Computed values

[DFT (PBEsol)] (110) orthorhombic Ni2CoFe surface (space group Pmmm), 6.0-Å-thick slab: net magnetic moment = 1.47 μB/atom
[DFT (PBEsol)] (001) monoclinic FeNi surface (space group C2/m), 17.0-Å-thick slab: net magnetic moment = 1.65 μB/atom
[DFT-LDA] hexagonal CoMnP (space group P-62m): net magnetic moment = 0.93 μB/atom; vs experimental value: CoMnP (Pnma): saturation moment per atom = 1 μB (approximate)
[DFT-LDA] CeTe (space group Pm-3m), (110) surface, 10.6 Å film: net magnetic moment = 0.63 μB/atom
[DFT-LDA] hexagonal CoRh (space group P-6m2): net magnetic moment = 1.04 μB/atom
[DFT (PBE)] (10-10) trigonal Mn3CrTe4 surface (space group P-3m1), 7.1-Å-thick slab (remark: not the ground state): net magnetic moment = 1.92 μB/atom
[DFT (PBEsol)] AgCrSeTe (space group Cm): net magnetic moment = 0.76 μB/atom
[DFT (PBE)] orthorhombic Ni2PtCo3Fe2 (space group Fmm2): net magnetic moment = 1.44 μB/atom
[DFT (PBE)] FePd (space group R-3m), (10-10) surface, 3.9 Å film: net magnetic moment = 1.73 μB/atom
[DFT-LDA] PtNi, (110) slab, ~12 Å slab cut parallel to the {100} planes of the cubic parent structure: net magnetic moment = 0.53 μB/atom
[DFT (PBE)] orthorhombic Ni2PtFe (space group Pmmm): net magnetic moment = 1.08 μB/atom
[HSE03] ordered Zn0.5Cd0.5O, (110) slab, ~9 Å thick ({100} of the parent cubic lattice), outermost Cd replaced by Mn: net magnetic moment = 0.62 μB/atom
[AM05] BaMn2As2 (space group I4/mmm), (101) surface, 11.2 Å film (remark: not the ground state): net magnetic moment = 0.98 μB/atom
[DFT (PBE)] H4FeO2Cl2 (space group C2/m): net magnetic moment = 0.44 μB/atom; vs experimental value: saturation moment per atom = 0.4722 μB (in a saturating field, 4 K, static-field magnetization)
[DFT (PBE)] orthorhombic Ni3Co3Fe2 (space group Pmmm): net magnetic moment = 1.52 μB/atom
[revPBE] (110) B2 FeCo surface, 6.0-Å-thick slab: net magnetic moment = 2.30 μB/atom
[DFT-LDA] cubic Ni6FeMn (space group Fm-3m): net magnetic moment = 1.15 μB/atom
[PBE+D3(BJ)] BiVSe4 (space group P2/m), sheet, 1 layer (remark: doubtful: the cell's symmetry or starting geometry may have kept it from a lower structure): net magnetic moment = 0.08 μB/atom
[DFT-LDA] CoCu (space group R-3m), (11-20) surface, 8.6 Å film: net magnetic moment = 0.78 μB/atom
[DFT (PBE)] (110) half-Heusler BiPdCe surface, 12.1-Å-thick slab: net magnetic moment = 0.33 μB/atom
[DFT (PBEsol)] (110) tetragonal AlCoFe2 surface (space group P4/mmm), 5.7-Å-thick slab: net magnetic moment = 1.54 μB/atom
[DFT (PBE)] (110) tetragonal CuNi2Co surface (space group P4mm), 5.3-Å-thick slab: net magnetic moment = 0.76 μB/atom
[DFT (PBE)] Co2Pd (space group P-3m1), (11-20) surface, 3.9 Å film: net magnetic moment = 1.38 μB/atom
[DFT (PBE)] (001) beta-FeB surface, 6.0-Å-thick slab: net magnetic moment = 0.89 μB/atom